Simulation summary

* rhombohedral Al4C3, (0001)-plane biaxial strain: +3%: LDA cell volume per atom 11.6 Å^3/atom [observed: unstrained Al4C3 (R-3m): volume = 11.42 Å³/atom (diffraction)]
* Pt2ZnCoO4 (P2/m), -3% biaxial strain in the (100) plane: PBEsol average DOS within approximately ±0.2 eV of the Fermi level 0.584 states/eV per atom, strain energy 26.02 meV per atom, half-trace of the in-plane stress tensor (compression negative) -13.02 GPa
* TiO2 (P42nm): MACE-MPA-0 (machine-learned potential) cell volume per atom 10.7 Å^3/atom [observed: TiO2 (P42/mnm): volume = 10.41 Å³/atom (diffraction)]
* PtAgCuAl (Pmmm): r2SCAN cell volume per atom 14.4 Å^3/atom
* Ta3Nb3Sn2 (Pmm2), -1% uniaxial strain along [100]: LDA average DOS within approximately ±0.2 eV of the Fermi level 1.135 states/eV per atom
* alpha-SnO (P4/nmm), (001)-plane biaxial strain: +3%: PBE+D3(BJ) a 3.954 Å, mass per unit volume 6.169 g/cm³, avg. NN distance r_NN 2.273 Å, shortest O–neighbor distance in the first coordination shell 2.273 Å, longest O bond length in the first coordination shell 2.273 Å [observed: unstrained SnO (tetragonal PbO (B10) type, P4/nmm): a = 3.804, c = 4.826 Å; unstrained SnO (tetragonal, P4/nmm): density = 6.446 g/cm³]
* Cs2LiYF6 (Fm-3m): PBEsol average electron effective mass 0.45 m_e
* Zr3Ag3Hg2 (Pmm2): r2SCAN average DOS within approximately ±0.2 eV of the Fermi level 0.549 states/eV per atom
* PbSiGe2 (R3m), +2.4% strain applied along the [0001] axis: PBE mean transverse normal strain -0.508 %
* BaPb3S2Se2 (R-3m): PBE average electron effective mass 0.20 m_e
* HfTi3O8 (P2), (001)-plane biaxial strain: +3%: PBEsol directionally averaged hole effective mass (harmonic mean) 1.603 m_e, strain energy 18.22 meV per atom, half-trace of the in-plane stress tensor (compression negative) 9.015 GPa
* Cd3SnTe4 (Imma): TPSS (remark: doubtful: it includes the strain energy of another functional's geometry) E_form -0.30 eV/atom
* K2SrH2Br2 (P4/mmm): PBEsol+D3 calculated E_gap 2.75 eV
* Mg2ZnO3 (P63mc): r2SCAN relative energy vs. the P3m1 ordering with 17% heteroatomic pairs -1.903 meV per atom
* YIn3 (Pm-3m), P = 10 GPa: PBE average DOS within approximately ±0.2 eV of the Fermi level 0.440 states/eV per atom
* ZrPtSe4 (P2/m): rVV10 G_VRH 18.84 GPa, Hill-averaged Young's modulus 48.49 GPa, Poisson's ratio from the Hill-averaged bulk and shear moduli 0.287